A slab cut parallel to the (101) plane of Mg2ScY3 (thickness ≈ 14 Å, indexed as {301} in the underlying tetragonal cell, Li substituted for the outermost Mg) was studied in r2SCAN, where its calculated band gap equals 0.00 eV. When undoped Ba3OSi (orthorhombic inverse perovskite, Pnma) is measured, the band gap is 0.62 eV (ceramic, 300 K, diffuse reflectance). Within HSE06, the point defect P_O in Ba3OSi [Imma, no. 74] (1 out of 6) is found to have a calculated largest Eg near the Fermi energy of 0.586 eV and a calculated gap between the highest occupied and lowest unoccupied levels of 0.000 eV. Within r2SCAN, the (10-10) surface plane of BiKSr [P6_3/mmc, no. 194] (film 10.2 angstroms in thickness) is found to have a calculated band gap of 0.00 eV. Within rMS-RPBEl, the (001) surface plane of HfKO3 [C2/c, no. 15] (film 8.3 angstroms in thickness) is found to have a CBM depth below vacuum of 1.69 eV. CoPdSi2Zr [F222, no. 22] was studied in MS-B86bl, where its mean atomic volume equals 14.5 Å³ per atom. The point defect H_i⁰ in Nb2TiZn6 [P6/mmm, no. 191] (calculated in a cell of 27 atoms) was studied in PBEsol, where its average DOS within approximately ±0.4 eV of the Fermi level equals 0.541 states/eV per atom. The point defect S_O (next to 1 Cd and 5 Mg) in CdMg3O4 [Cmmm, no. 65] (1 out of 16) was studied in SCAN (remark: doubtful: it includes the strain energy of another functional's geometry), where its substitution energy E_sub equals 3.95 eV. A neutral Si vacancy in Ag3SiTe4 [Pmn21] (32-atom cell) was studied in PBEsol, where its average nearest-neighbor outward relaxation at the defect site equals -0.444 Å and its largest host-atom relaxation distance equals 0.799 Å. Within HSEsol, the (11-20) surface of CsY2TlSe4 [P-6m2] (8.3 Å film) is found to have a calculated minimum direct energy gap of 2.830 eV. The point defect P_N in AuHf3N [R-3m, no. 166] (1 out of 7) was studied in PBEsol, where its substitution energy E_sub equals 4.03 eV. Bi substituting for Fe in L10 NiFe [P4/mmm] (1 in 16) was studied in PBEsol, where its average DOS within approximately ±0.4 eV of the Fermi level equals 0.804 states/eV per atom, its near-EF spin polarization equals -34.35 %, its net spin magnetic moment per cell equals 47.62 μB and its largest single-site spin moment (m_max) equals 2.667 μB. The (100) surface plane of SbSe4Sn2 [Fdd2, no. 43] (film 6.9 angstroms in thickness) was studied in PBEsol, where its work function Φ equals 5.15 eV. The point defect Mo_i⁰ in AsMo [P3m1, no. 156] (calculated in a cell of 36 atoms) was studied in r²SCAN+D3(BJ), where its average DOS within approximately ±0.4 eV of the Fermi level equals 0.458 states/eV per atom. A slab cut parallel to the (001) plane of PSeTi (~12 Å thick, indexed on the ordered crystal's axes) was studied in PBEsol, where its work function Φ equals 5.02 eV. Within TASK, the (10-10) surface plane of MgRhY [P-62m, no. 189] (film 6.3 angstroms in thickness) is found to have an average DOS within approximately ±0.2 eV of the Fermi level of 0.307 states/eV per atom. Within PET-OMat-S (machine-learned potential), InN7Sc6SiY [P1, no. 1] (near pair) is found to have an E_int of the pair (< 0 for attraction) of -3.879 eV. Cd4S3Se [Pmn21] was studied in WC, where its calculated band gap equals 0.84 eV. Rb4SeTe [R-3m] was studied in r2SCAN (remark: doubtful), where its mh* (harmonic average over directions) equals 2.691 m_e. The point defect Cu_Au in Au2Mg2Y [I4/mmm, no. 139] (1 out of 10) was studied in r2SCAN, where its substitution energy E_sub equals 1.33 eV. Within rev-vdW-DF2, a two-dimensional crystal of Ge2SSe [Pmc2_1, no. 26] (3 monolayers) is found to have a mh* (harmonic average over directions) of 0.426 m_e. The point defect Ge_i⁰ in Ag4Ba2Ge3Sn [P-4m2, no. 115] (calculated in a cell of 30 atoms) was studied in HSE12, where its average DOS within approximately ±0.4 eV of the Fermi level equals 0.317 states/eV per atom. The point defect Br_Te (4-fold site) in Te3TiZr [P-1, no. 2] (1 out of 18) was studied in MS1 (remark: doubtful: it includes the strain energy of another functional's geometry), where its substitution energy E_sub equals 0.17 eV. The point defect N_O (site 1 of 4) in CuO7P2Zn [C2, no. 5] (1 out of 28) was studied in PBEsol (remark: doubtful: the moment doesn't fit the electron count, so bands are partly filled on this k-mesh), where its net spin magnetic moment per cell equals 4.322 μB and its largest single-site spin moment (m_max) equals 0.649 μB. The point defect Sn_Pt⁰ (site 1 of 2) in a sheet of Pt3S8Sn (calculated in a cell of 36 atoms) was studied in HSE06, where its calculated largest Eg near the Fermi energy equals 2.477 eV and its calculated gap between the highest occupied and lowest unoccupied levels equals 2.477 eV. Within HSE06, the (101) surface plane of Al4Fe5W [P4/mmm, no. 123] (film 5.6 angstroms in thickness) is found to have an average DOS within approximately ±0.2 eV of the Fermi level of 0.232 states/eV per atom, a near-EF spin polarization of 16.61 % and a largest single-site spin moment (m_max) of 3.017 μB. Within SG4, Cl5Cs2In [I4mm, no. 107] is found to have a ΔHf of -1.57 eV/atom. Within r²SCAN+rVV10, Al3Cu3Nb2Ni3Ti [Imm2, no. 44] is found to have an average DOS within approximately ±0.4 eV of the Fermi level of 0.393 states/eV per atom and an E_mix (ref. TiNiCuAl and NbNiCuAl, both F-43m) of -15.03 meV/atom. Within PBEsol, a neutral Fe interstitial in Ti3Fe [Cmcm] (24-atom cell) is found to have an average DOS within approximately ±0.4 eV of the Fermi level of 1.130 states/eV per atom. Within PBEsol, the (100) surface plane of CuO6OsSr2 [I4/m, no. 87] (film 10.7 angstroms in thickness) is found to have a total magnetic moment per atom of 0.00 μB/atom. Within r2SCAN, Mg substituting for Cu (site 1 of 2) in Cu3AsS4 [I-42m] (1 in 15) is found to have an average DOS within approximately ±0.4 eV of the Fermi level of 0.220 states/eV per atom. The point defect He_i⁰ in AsCd2Sb3Sn2 [C2, no. 5] (32-atom cell, chemical potentials of the pure elements) was studied in SG4 (remark: doubtful: it includes the strain energy of another functional's geometry), where its defect formation enthalpy ΔHf equals 0.43 eV. Pb4SSe3SnTe [Pm, no. 6] was studied in PBEsol, where its ρ_calc equals 7.811 g/cm^3, its mean nearest-neighbor separation equals 2.966 Å, its unit-cell parameter a equals 7.460 Å, its unit-cell edge length b equals 4.322 Å, its c-axis length equals 17.91 Å and its conventional-cell β equals 98.25 degrees.